crystal	method	remark	result	expt.
ScB2(10-11) on top of Si2CN4(100)	r2SCAN+rVV10 with HSE06 band edges	this method failed a lab check: a barrier's change between two metals on one substrate	Schottky barrier height for electrons 2.94 eV; Schottky barrier height for holes 2.83 eV	-
calcite-type AlBO3	r2SCAN	-	bulk elastic modulus 227 GPa	bulk modulus 207.2 GPa (synchrotron powder XRD in a diamond anvil cell at room temperature)
Fm-3m Al(110) on P21 HfZrO4(001) [ferroelectric hafnia (100)], fit 4	r2SCAN+rVV10	this method failed a lab check: work of separation	separation work 1.23 J m⁻²	-
SrS(100) deposited on CsO(013)	r2SCAN+rVV10 with HSE06 band edges	-	VBM of SrS relative to CsO -2.63 eV; CBM of SrS relative to CsO -2.44 eV	-
Te(10-10)/PbCl2(100) interface, fit 2	r2SCAN+rVV10	-	separation work 0.165 J m⁻²; minimum atom–atom distance between film and substrate 3.35 angstrom; interface dipole -0.364 eV	-
Ba3V2O8(0001) deposited on MgNb2O6(100)	r2SCAN+rVV10 with HSE06 band edges	-	VBM of Ba3V2O8 relative to MgNb2O6 0.0163 eV; CBM of Ba3V2O8 relative to MgNb2O6 0.176 eV	-
La0.5Bi0.5Ga0.5Y0.5O3/LaGaxY1−xO3 (x = 0.5) heterojunction, coherently strained to (001)-oriented KTaO3	a dielectric-dependent hybrid + spin-orbit coupling	-	VBM of La0.5Bi0.5Ga0.5Y0.5O3 relative to LaGa0.5Y0.5O3 0.748 eV; calculated energy gap of La0.5Bi0.5Ga0.5Y0.5O3 3.93 eV; calculated energy gap of LaGa0.5Y0.5O3 6.77 eV	-
Fm-3m BaF2(111) on R-3m SnSb2Te4(0001)	r2SCAN+rVV10	-	separation work 0.301 J m⁻²; minimum atom–atom distance between film and substrate 3.49 angstrom; interface dipole 0.00194 eV	-